Crystal  Symmetry  Case  Functional  Remark  Result  experiment
Pt₃PdZn₄  Pmm2  biaxial ε_∥ = +1.5%, (001) plane  PBEsol  -  lattice parameter a 3.878 Å; cell parameter along the b axis 4.009 Å; cell parameter along the c axis 7.326 Å; density ρ 13.90 g/cm3; mean distance to the closest neighbouring atom 2.608 Å; minimum distance from Pd to its nearest neighbors 2.591 Å  -
Sn₃SSe₂  Cmmm  -  PBEsol  -  average volume per atom 26 A^3/atom  -
NbCr₂RuCN  Pm  biaxial ε_∥ = +2%, (001) plane  SevenNet-0 (machine-learned potential)  doubtful: it relaxed to a cell whose proportions differ from the given one's by over 8%  strain energy E_s 4.787 meV/atom; mean in-plane normal stress in the tension-positive convention 2.567 GPa  -
ordered Cd₀.₂₅Zn₀.₇₅S  P4̄3m  -  rev-vdW-DF2  -  reciprocal of the direction-averaged inverse hole effective mass 0.337 m0; G_VRH 21.92 GPa; VRH Young's modulus 59.29 GPa; C11 87.21 GPa; C12 56.93 GPa  -
MoTi3V2N6  Pmm2  -  LDA  -  average volume per atom 9 A^3/atom  -
In₃P₂As  Imm2  -  r²SCAN  -  m_e* 0.05 m0  -
RbFe₂S₃  Cmcm  uniaxial strain ∥ [100]: +1.6%, transverse dimensions constant  PBE  -  magnetic moment 0.2 μ_B/atom  -
ZrSi3O8  Fmm2  +1.5% biaxial strain in the (100) plane  PBEsol  -  m_e* 0.81 m0  -
Sr₄Hf₃O₁₀  I4/mmm  -  PBE  -  G_VRH 82.56 GPa; VRH Young's modulus 206.9 GPa; C11 293.8 GPa; C12 59.67 GPa; C13 71.04 GPa  -
Ga₂AsBi  P3m1  uniaxial strain ∥ [11̄00]: +2%, transverse dimensions constant  PBE  -  strain energy E_s 2.505 meV/atom; stress along the uniaxial loading direction (positive for tension) 1.474 GPa  -
Cs₄Ge₃S₃  Fmm2  using the Cs₄Si₃S₃ cell parameters  r²SCAN  -  mean distance to the closest neighbouring atom 2.810 Å; average Ge-site bond length (first coordination sphere) 2.368 Å  -
RuOCl2  -  sheet, -1% biaxial strain in its plane  PET-MAD-S 1.6 (machine-learned potential)  without LO-TO splitting  highest-frequency Γ mode without LO–TO splitting 913 cm-1  -
GeBi₄Te₇  P3̄m1  -  rVV10  without LO-TO splitting  highest-frequency Γ mode without LO–TO splitting 138 cm-1  -
ordered MgSn₀.₅Si₀.₅O₃  R3  -  SevenNet-0+D3(BJ) (machine-learned potential)  -  C44 69.30 GPa; Poisson's ratio (Voigt–Reuss–Hill average) 0.282; polycrystalline longitudinal elastic wave velocity v_l 7.605 km s⁻¹; polycrystalline shear wave velocity 4.188 km s⁻¹; θ_D^el 642.4 K  -
cubic perovskite barium zirconate  -  (001) plane strained biaxially by +3%, remaining dimensions unchanged  AM05  doubtful  reciprocal of the direction-averaged inverse hole effective mass 1.259 m0  -
ordered ZnS₀.₇₅Te₀.₂₅  P3m1  -  PBEsol+D3  -  θ_D^el 281.9 K  -
TiCrO₃  R3̄  -  PBE  -  magnetic moment 0.4 μ_B/atom  -
BaPr2CoS5  I4/mcm  -  PBE  -  average volume per atom 24 A^3/atom  volume = 23.23 Å³/atom (diffraction)
Nb₃CN₂  C2/m  biaxial ε_∥ = -0.75%, (001) plane  PBEsol  -  electronic density of states near the Fermi level (within about 0.4 eV) 0.423 states/eV per atom; strain energy E_s 2.453 meV/atom; mean in-plane normal stress in the tension-positive convention -4.708 GPa  -
Ge₂SiC₃  P3m1  -  r2SCAN+D3(BJ)  -  formation energy from the elements 0.2 eV per atom  -
hafnium ditelluride  P3̄m1  -  LDA  -  electronic density of states near the Fermi level (within about 0.2 eV) 0.310 states/eV per atom; Fermi velocity averaged over the Fermi surface 5.603 10⁵ m/s  -
Ge2SeTe  -  sheet  rev-vdW-DF2  doubtful  m_e* 0.37 m0  -
ordered GeS₀.₂Te₀.₈  Cm  biaxial ε_∥ = -1.2%, (001) plane  r²SCAN  -  longest Te bond length in the first coordination shell 3.300 Å; relative change in the (001) interplanar spacing 0.938 %  -
ordered Cd₀.₅Zn₀.₅S₀.₅Se₀.₅  P3m1  (0001) plane strained biaxially by +1%, remaining dimensions unchanged  PBE  -  lowest zone-center optical phonon frequency (negative if imaginary) 46.61 cm-1  -